Computed values

Task: estimate the AM05 result for Ga6AlP3As4 [R3m] (-3% uniaxial strain along [11-20]) (remark: doubtful).
Answer: electron band mass 0.19 m_0

Task: estimate the PET-OMat-S (machine-learned potential) result for Pt3CoGeSi3 [Pm].
Answer: lowest optical phonon frequency at Γ (imaginary shown as negative) 57.02 1/cm

Task: estimate the HSE06@PBE result for a sheet of In4TeSeS2.
Answer: calculated band gap E_g 2.10 eV

Q: What does GW (G0W0@PBE) give for ordered Hf0.25Zr0.75O2 [P-4m2]?
A: The calculated band gap E_g is 5.66 eV.

Task: estimate the PBE result for ZrO2 [Fm-3m] (on the lattice of CeO2).
Answer: lowest optical phonon frequency at Γ (imaginary shown as negative) -163.2 1/cm, average high-frequency dielectric constant 6.303, directionally averaged long-wavelength refractive index 2.511 and birefringence Δn (n_e − n_o) 0.000
Experiment gives unstrained ZrO2 (baddeleyite, P21/c) a size of the birefringence of 0.07 (single crystal, at 589 nm). Experiment gives unstrained ZrO2 (cubic, Fm-3m) a refractive index of 2.16 (single crystal, at 589 nm, synthetic cubic zirconia gem). Experiment gives unstrained ZrO2 (phase not stated) an electronic permittivity of 4.8 (refractive index squared).

Task: estimate the PBE+D3(BJ) result for AlSb [F-43m].
Answer: G_Hill 30.64 GPa, Hill-averaged Young's modulus 77.18 GPa, elastic stiffness coefficient c11 81.84 GPa, elastic stiffness coefficient c12 39.30 GPa and elastic stiffness coefficient c44 39.13 GPa
Experimentally, AlSb (F-43m) has a shear modulus of 31.9 GPa, a Young's modulus of 83 GPa (polycrystal, 298 K), a C11 of 89.39 GPa (sphalerite, 300 K, ultrasonic wave propagation), a C12 of 44.25 GPa (zincblende, 300 K) and a C44 of 41.5 GPa (single crystal, 298 K, adiabatic).

Task: estimate the PBEsol result for Li2SbVO6 [R-3].
Answer: B_0 156 GPa

Task: estimate the PBEsol result for In2GeSiO7 [Cm] (-2.25% biaxial strain in the (001) plane).
Answer: harmonic average of the effective mass of holes over crystal directions 1.868 m_0, strain energy E_s 6.603 meV/atom and average of the two in-plane principal stresses (tension taken as positive) -3.611 GPa

Q: What does PBEsol give for Fe2Pt3Pd3 [P4mm] (+2.4% biaxial strain in the (001) plane)?
A: The magnetization M is 1.04 Bohr magnetons per atom.

Task: estimate the EAM (force field) result for Fe2PtNi9 [Cmmm] (+0.8% uniaxial strain along [100]).
Answer: strain energy E_s 0.432 meV/atom and stress along the uniaxial loading direction (positive for tension) 1.528 GPa

Q: What does PBE give for Ru4Pt [P-3m1]?
A: The mean atomic volume is 14.2 Å3/atom.

Task: estimate the MACE-MPA-0+D3(BJ) (machine-learned potential) result for Cd2AsBr [P3m1] (+1% biaxial strain in the (0001) plane).
Answer: strain energy E_s 1.389 meV/atom and average of the two in-plane principal stresses (tension taken as positive) 0.703 GPa

Task: estimate the MACE-MPA-0 (machine-learned potential) result for InCo3BiS2 [R-3m].
Answer: elastic stiffness coefficient c44 54.25 GPa, Voigt-Reuss-Hill Poisson ratio ν_VRH 0.249, polycrystalline longitudinal sound velocity 4.397 km s⁻¹, polycrystalline shear wave velocity 2.543 km s⁻¹ and elastic Debye temperature θ_D 329.3 K

Task: estimate the LAK result for Ge3Si [P-4m2].
Answer: mean atomic volume 23.2 Å3/atom

Task: estimate the rev-vdW-DF2 result for ordered GaTe0.5Se0.5 [P63mc].
Answer: G_Hill 16.19 GPa, Hill-averaged Young's modulus 40.42 GPa, elastic stiffness coefficient c11 75.97 GPa, elastic stiffness coefficient c12 18.81 GPa and elastic stiffness coefficient c13 9.99 GPa

Q: What does r2SCAN give for Ru5Cu2Al7 [P4/mmm] (+1.6% biaxial strain in the (001) plane) (remark: doubtful: the average over energy may be far from the value at the Fermi level itself, and can even change the other way)?
A: The DOS near E_F (about ±0.4 eV) is 0.440 states/eV per atom.

Task: estimate the PET-OMAD-S (machine-learned potential) result for SrGe2 [P-3m1].
Answer: lowest optical phonon frequency at Γ (imaginary shown as negative) 120.7 1/cm

Task: estimate the optB88-vdW result for a 2D form of SnSSe (+2.4% uniaxial strain along a shortest lattice vector).
Answer: harmonic average of the effective mass of holes over crystal directions 0.389 m_0, strain energy E_s 4.191 meV/atom and uniaxial membrane stress (negative in compression) 1.286 N/m

Task: estimate the r2SCAN result for PdO2 [I41/amd] (-1.5% uniaxial strain along [001]).
Answer: DOS near E_F (about ±0.2 eV) 0.448 states/eV per atom

Q: What does LDA give for Co3V2Si4 [P-3m1] (remark: doubtful: it includes the strain energy of another functional's geometry)?
A: The E_form is -0.42 eV per atom.

Q: What does HSE06@PBE give for alpha-quartz SiO2 [P3221] (-1.5% biaxial strain in the (0001) plane)?
A: The calculated band gap E_g is 7.61 eV.
In the lab, unstrained SiO2 (quartz, P3121) shows a band gap of 9.0 eV (approximate).

Task: estimate the HSEsol result for BiSbS3 [C2/m].
Answer: calculated band gap E_g 0.97 eV

Task: estimate the revPBE result for trigonal BaSi2 [P-3m1] (-4.5% biaxial strain in the (0001) plane, other dimensions held).
Answer: calculated band gap E_g 0.00 eV
Experiment gives unstrained BaSi2 (phase not stated) a band gap of 1.3 eV (approximate value).

Q: What does GFN1-xTB (tight binding) give for GeSi2N4 [R3m] (at 8 GPa)?
A: The calculated smallest direct gap is 3.251 eV.